Calculated properties

LiLa4AuO8 (Cmmm), electrons by r2SCAN with spin–orbit coupling => thermoelectric power (TEP) at 900 K with doping of 1e+18 per cubic centimetre -696 μV/K, thermoelectric power (TEP) at 900 K with doping of 1e+19 per cubic centimetre -497 μV/K, thermoelectric power (TEP) at 900 K with doping of 1e+20 per cubic centimetre -299 μV/K, thermoelectric power (TEP) at 900 K with doping of 1e+21 per cubic centimetre -106 μV/K
InS (R-3m), electrons by HSE06 with spin–orbit coupling => max. power factor/τ (T = 300 K) 1.7 ×10¹⁰ W/(m K² s), max. power factor/τ (T = 600 K) 6.0 ×10¹⁰ W/(m K² s), max. power factor/τ (T = 900 K) 18 ×10¹⁰ W/(m K² s)
BaNb₂O₄ (Pbcm, no. 57) by r2SCAN with spin–orbit coupling (remark: The undoped crystal's own electrons and holes change the coefficient by 10 μV/K or more up to 10¹⁸ per cm³ at 900 K, and the second set's often at heavier doping and lower temperature too. Those values hang on the gap, and on giving electrons and holes the same relaxation time. r2SCAN usually makes a gap too narrow. HSE06 gives these bands a gap of 1.46 eV) => S (undoped, 600 K) 308 μV/K, S (undoped, 900 K) 179 μV/K
CdPdF6 (R-3) by r²SCAN => closest Pd–F contact distance 1.92 Å, closest Cd–F contact distance 2.23 Å
CaPtIn₂ (Cmcm, no. 63) by PBEsol with spin–orbit coupling => a-axis resistivity at room temperature 15 μΩ cm, b-axis resistivity at room temperature 24 μΩ cm, ρc(300 K) 13 μΩ cm; vs observed: resistivity = 20 μΩ cm (295 K)
cerium scandate (Pnma, no. 62) by r2SCAN+U => Ce a-axis RMS displacement at 298 K 0.070 Å, rms displacement of Ce along the b axis at 298 K 0.084 Å, 298 K rms displacement ⟨u_c²⟩^(1/2) of cerium atoms 0.072 Å, Sc a-axis RMS displacement at 298 K 0.064 Å, rms displacement of Sc along the b axis at 298 K 0.062 Å, 298 K rms displacement ⟨u_c²⟩^(1/2) of scandium atoms 0.063 Å
ordered SnSe₀.₅S₀.₅ (Pmn2₁, no. 31) by HSE06 with spin–orbit coupling => σaa/τ at zero doping and T = 600 K 0.00061 ×10¹⁸ per Ω m s, σaa/τ at zero doping and T = 900 K 0.027 ×10¹⁸ per Ω m s, b-axis electrical conductivity per relaxation time σ/τ of the undoped material at 600 K 0.00016 ×10¹⁸ per Ω m s, b-axis electrical conductivity per relaxation time σ/τ of the undoped material at 900 K 0.0096 ×10¹⁸ per Ω m s, intrinsic c-axis conductivity per unit relaxation time (σc/τ) at T = 600 K 0.00047 ×10¹⁸ per Ω m s, intrinsic c-axis conductivity per unit relaxation time (σc/τ) at T = 900 K 0.020 ×10¹⁸ per Ω m s
MgMnHfSe₄ (Imma, no. 74), 300 K by r²SCAN => ω at 50% κph accumulation 28 1/cm, ω at 90% κph accumulation 84 1/cm
Ca3YTi4O12 (Pm) by r2SCAN+U => arithmetic mean of the phonon frequencies 336 1/cm, Debye temperature θD from the average phonon frequency 644 K, max. phononic bandgap width 0 1/cm, zero-point energy 62.5 meV atom⁻¹, specific heat at constant volume at 298 K 0.667 J/g·K
LaYTi₂O₆ (Pmc2₁, no. 26) by r2SCAN+U and HSE06 => wavenumber of the highest-lying longitudinal polar phonon 688 1/cm
Y₄Zr₃O₁₂ (P1, no. 1) by r²SCAN => Fröhlich α (electrons) 4.15, stabilisation energy of the electron polaron 319 meV, electron-polaron mass m_pol 7.5 m_0, average LO phonon energy 72 meV
CuCdAlS3 (Cm), at 300 K by r²SCAN => frequency at which the normalised accumulated lattice thermal conductivity for 100 nm crystallites reaches 50% 49 1/cm, frequency at which the normalised accumulated lattice thermal conductivity for 100 nm crystallites reaches 90% 172 1/cm